Calculated properties

Al2PSbO8 (space group Cmmm)
functional: DFT-PBEsol
volume: 9.1 Å³ per atom

Ag1 Cl1 O2 Sr2 (space group #166)
functional: DFT-PBEsol
formation energy: -2.13 eV per atom

Cu1 Hf8 Rh2 Ru1 (space group #139)
functional: PET-MAD-S 1.6 (machine-learned potential)
elastic constant C44: 70.45 GPa
Poisson's ratio (Hill average): 0.325
longitudinal speed of sound in a polycrystal: 3.860 km/s
transverse speed of sound in a polycrystal: 1.965 km/s
elastic Debye temperature: 247.3 K

Mo1 Se2 (space group #136)
functional: DFT (r2SCAN)
volume: 21.4 Å³ per atom

Mo2 S8 V1 W1 (space group #187), at the lattice parameters of WHfMo2S8
functional: r2SCAN+D3(BJ)
net magnetic moment: 0.08 μB per atom

Cd1 N2 Si1 (space group #122), biaxial ε∥ = +2.4%, (001) plane
functional: SOGGA
static dielectric constant: 12.1

Co1 Rh5 (space group #123)
functional: PET-OMat-S (machine-learned potential)
volume: 13.6 Å³ per atom

Zn2TiGeO6 (space group R3)
functional: BEEF-vdW
volume: 10.4 Å³ per atom

Ag1 Au1 Co1 In2 (space group #156)
functional: DFT-PBEsol
elastic constant C13: 65.50 GPa
elastic constant C33: 172.3 GPa
elastic constant C44: 34.98 GPa
largest spin moment on one atom: 1.069 μB
Poisson's ratio (Hill average): 0.363
longitudinal speed of sound in a polycrystal: 3.703 km/s

Li1 Ta2 (space group #11), under 20 GPa pressure
functional: DFT-PBEsol
remark: without LO-TO splitting
highest zone-center phonon frequency: 558 cm⁻¹

C1 Si3 (space group #156)
functional: hybrid DFT (HSE06)
density of states within about 0.2 eV of the Fermi level: 0.138 states/eV per atom

CrB-type TaB, biaxial ε∥ = +1.6%, (001) plane
functional: TM
volume: 11.4 Å³ per atom
experiment: unstrained TaB (Cmcm): volume = 11.21 Å³/atom (diffraction)

In4B2P3As3 (space group P3m1), at 4 GPa
functional: DFT-PBEsol
volume: 20.7 Å³ per atom

In2 Mg6 N1 (space group #225)
functional: DFT-PBEsol
lowest optical phonon at the zone centre (negative if imaginary): 85.54 cm⁻¹

RbIrF6 (space group R-3m)
functional: WC
net magnetic moment: 0.25 μB per atom

Mg1 Pt2 Sb2 Y1 (space group #115)
functional: DFT-PBEsol
calculated band gap: 0.00 eV